Computed values

At the PBEsol level, cubic PdAsSe (space group P2_13, #198) shows a volume of 19 Å³ per atom. Experimentally, it has a volume of 18.87 Å³/atom (diffraction).